First-principles data

r²SCAN+D3(BJ)-ATM predicts that a Hg substitutional on Cd in cubic Rb2CaCdF6 (space group Fm-3m, cubic) (1/4 substitution) has a theoretical largest eigenvalue gap in the neighborhood of the Fermi level of 4.418 eV and a theoretical energy gap between occupied and unoccupied states of 4.418 eV. DD-PBE0 gives a Sn substitutional on Si (site 1 of 2) in monoclinic GeSi2N4 (space group P21/m, monoclinic) (1/8 substitution) a theoretical largest eigenvalue gap in the neighborhood of the Fermi level of 5.186 eV and a theoretical energy gap between occupied and unoccupied states of 5.186 eV. HSE06@PBE predicts that neutral antisite Cd on the Zn sublattice (next to 4 S) in trigonal Cd2Zn2S3Se (space group P3m1, trigonal) (32-site supercell) has a theoretical largest eigenvalue gap in the neighborhood of the Fermi level of 2.164 eV and a theoretical energy gap between occupied and unoccupied states of 2.164 eV. SOGGA11 predicts that a Mg substitutional on Te (6-fold site) in rhombohedral Te4O9 (space group R-3, rhombohedral) (1/8 substitution) (remark: doubtful: the moment doesn't fit the electron count, so bands are partly filled on this k-mesh) has a theoretical largest eigenvalue gap in the neighborhood of the Fermi level of 2.549 eV and a theoretical energy gap between occupied and unoccupied states of 0.000 eV. DFT-HSE06 gives SrBPO5 (space group P3121) a theoretical largest eigenvalue gap in the neighborhood of the Fermi level of 7.428 eV and a theoretical energy gap between occupied and unoccupied states of 7.428 eV. DD-r²SCANH gives Ga substituting for In (site 3 of 3) in In3Se2S (space group C2/m) (1 in 18) a theoretical largest eigenvalue gap in the neighborhood of the Fermi level of 2.031 eV and a theoretical energy gap between occupied and unoccupied states of 2.031 eV. DFT-HSE06 predicts that neutral antisite Cd on the Te sublattice (next to 4 Cd) in trigonal Mg3Cd3Se4Te2 (space group P3m1, trigonal) (48-site supercell) has a theoretical largest eigenvalue gap in the neighborhood of the Fermi level of 1.180 eV and a theoretical energy gap between occupied and unoccupied states of 0.000 eV. DFT-PBEsol predicts that a Pb substitutional on In (site 2 of 2) in rhombohedral RbScIn2Cl6 (space group R3, rhombohedral) (1/6 substitution) has a theoretical largest eigenvalue gap in the neighborhood of the Fermi level of 2.133 eV and a theoretical energy gap between occupied and unoccupied states of 0.510 eV. DFT-HSE06 predicts that Cu substituting for Mg (next to 1 Se and 3 Te) in Mg2Zn2SeTe3 (space group P1) (1 in 12) (remark: doubtful: the run may have ended in a false, metastable or unconverged electronic or spin state) has a theoretical largest eigenvalue gap in the neighborhood of the Fermi level of 1.427 eV. DFT-HSE06 gives a Si substitutional on Zn in tetragonal CZTS (space group I-4, tetragonal) (1/4 substitution) (remark: doubtful) a theoretical largest eigenvalue gap in the neighborhood of the Fermi level of 0.810 eV. DFT-HSE06 predicts that orthorhombic WMo3Se4Te4 (space group Pmm2, orthorhombic) has a theoretical largest eigenvalue gap in the neighborhood of the Fermi level of 1.215 eV and a theoretical energy gap between occupied and unoccupied states of 1.215 eV. DFT-HSE06 predicts that Se substituting for O (site 1 of 4) in monoclinic AlNbO4 (space group C2/m) (1 in 32) has a theoretical largest eigenvalue gap in the neighborhood of the Fermi level of 3.638 eV and a theoretical energy gap between occupied and unoccupied states of 3.638 eV. DFT-HSE06 predicts that hexagonal lithium peroxide (space group P-6m2, hexagonal) has a theoretical largest eigenvalue gap in the neighborhood of the Fermi level of 3.917 eV and a theoretical energy gap between occupied and unoccupied states of 3.917 eV. When LiO (P63/mmc) is measured, the optical gap is 3.0 eV (powder, 295 K, UV/Vis diffuse reflectance). MVS predicts that rhombohedral Sn3Ge2SiN8 (space group R3m, rhombohedral) has a theoretical largest eigenvalue gap in the neighborhood of the Fermi level of 1.622 eV and a theoretical energy gap between occupied and unoccupied states of 1.622 eV. MS2 predicts that palmierite-type Ba3Nb2O8 has a theoretical largest eigenvalue gap in the neighborhood of the Fermi level of 4.958 eV and a theoretical energy gap between occupied and unoccupied states of 4.958 eV. DFT-HSE06 predicts that Sb substituting for Se in Ag2InGaSe2Te2 (space group C2) (1 in 8) has a theoretical largest eigenvalue gap in the neighborhood of the Fermi level of 0.485 eV, a theoretical energy gap between occupied and unoccupied states of 0.485 eV, a net spin magnetic moment per cell of 1 μ_B and a maximum local spin moment of 0.377 μ_B. r²SCAN0 predicts that cubic FrMnF3 (space group Pm-3m, cubic) has a theoretical largest eigenvalue gap in the neighborhood of the Fermi level of 7.270 eV, a theoretical energy gap between occupied and unoccupied states of 7.270 eV and a maximum local spin moment of 4.527 μ_B. DD-PBE0 predicts that a W substitutional on Ga in 2H β-gallium selenide (1/16 substitution) (remark: doubtful) has a theoretical largest eigenvalue gap in the neighborhood of the Fermi level of 0.234 eV, a theoretical energy gap between occupied and unoccupied states of 0.000 eV, a net spin magnetic moment per cell of 0.500 μ_B and a maximum local spin moment of 0.375 μ_B. Measurements on undoped GaSe (P63/mmc) find a band gap of 2.0 eV. DD-r²SCANH predicts that a Zn substitutional on Nb in fergusonite yttrium niobate (space group C2/c, monoclinic) (1/4 substitution) has a theoretical largest eigenvalue gap in the neighborhood of the Fermi level of 2.318 eV, a theoretical energy gap between occupied and unoccupied states of 1.297 eV, a net spin magnetic moment per cell of 3 μ_B and a maximum local spin moment of 0.769 μ_B. In experiments on undoped YNbO4 (monoclinic fergusonite, C2/c), the band gap is 4.55 eV (powder, UV-vis diffuse reflectance). HISS+SOC predicts that orthorhombic Na2CdBr4 (space group Cmmm, orthorhombic) has a theoretical largest eigenvalue gap in the neighborhood of the Fermi level of 4.799 eV and a theoretical energy gap between occupied and unoccupied states of 4.799 eV. PBE0 gives tetragonal Sr6CSeCl6 (space group P4/mmm, tetragonal) a theoretical largest eigenvalue gap in the neighborhood of the Fermi level of 0.683 eV and a theoretical energy gap between occupied and unoccupied states of 0.683 eV. r²SCAN+rVV10 predicts that a neutral native K interstitial in rhombohedral K2InBiCl6 (space group R3, rhombohedral) (30-site supercell) has a theoretical largest eigenvalue gap in the neighborhood of the Fermi level of 1.928 eV and a theoretical energy gap between occupied and unoccupied states of 0.000 eV. DFT-HSE06 gives a W substitutional on Mo (site 1 of 2) in alpha-nickel molybdate (space group C2/m, monoclinic) (W doping level: 25%) a theoretical largest eigenvalue gap in the neighborhood of the Fermi level of 4.252 eV, a theoretical energy gap between occupied and unoccupied states of 4.252 eV, a net spin magnetic moment per cell of 8 μ_B and a maximum local spin moment of 1.747 μ_B. As measured, undoped NiMoO4 (C2/m) has a band gap of 2.2 eV. B1WC gives a Be substitutional on Mg in monoclinic CsKMgPb (space group P21/m, monoclinic) (1/8 substitution) a theoretical largest eigenvalue gap in the neighborhood of the Fermi level of 0.697 eV and a theoretical energy gap between occupied and unoccupied states of 0.697 eV. DFT-HSE06 gives a neutral N vacancy (site 2 of 4) in ScAlN2 (space group P2/m) (48-atom cell) (remark: doubtful) a theoretical largest eigenvalue gap in the neighborhood of the Fermi level of 1.113 eV. DFT-r2SCAN gives a neutral Sn vacancy in Sr2SbSnAs (space group P-1) (30-atom cell) a theoretical largest eigenvalue gap in the neighborhood of the Fermi level of 0.477 eV and a theoretical energy gap between occupied and unoccupied states of 0.477 eV. PBE0 gives Zn substituting for Co in Ca3ScCoO6 (space group R-3c) (1 in 4) (remark: doubtful) a theoretical largest eigenvalue gap in the neighborhood of the Fermi level of 2.459 eV. GW (G0W0 from r²SCAN) gives a neutral Se-site vacancy in cubic ordered Mg0.25Zn0.75Se (space group P-43m, cubic) (32-site supercell) a theoretical largest eigenvalue gap in the neighborhood of the Fermi level of 3.079 eV and a theoretical energy gap between occupied and unoccupied states of 3.079 eV. vdW-DF-C09 predicts that a Rb substitutional on Sr (4-fold site) in orthorhombic strontium hafnate (space group Cmcm, orthorhombic) (1/8 substitution) has a theoretical largest eigenvalue gap in the neighborhood of the Fermi level of 4.049 eV and a theoretical energy gap between occupied and unoccupied states of 0.000 eV. Experiment gives undoped SrHfO3 (cubic perovskite, Pm-3m) a band gap of 6.1 eV. DD-r²SCANH gives a neutral native Te interstitial in triclinic Pb3SeTe2 (space group P-1, triclinic) (24-site supercell) a theoretical largest eigenvalue gap in the neighborhood of the Fermi level of 0.606 eV and a theoretical energy gap between occupied and unoccupied states of 0.606 eV. DFT-HSE06 gives a neutral O-site vacancy (site 3 of 5) in monoclinic Cd5B3O9Cl (space group Cm, monoclinic) (36-site supercell) a theoretical largest eigenvalue gap in the neighborhood of the Fermi level of 2.512 eV and a theoretical energy gap between occupied and unoccupied states of 2.512 eV. r²SCAN50 gives a Ga substitutional on Al in hexagonal SrAl2P2 (space group P63/mmc, hexagonal) (1/12 substitution) (remark: doubtful) a theoretical largest eigenvalue gap in the neighborhood of the Fermi level of 2.578 eV.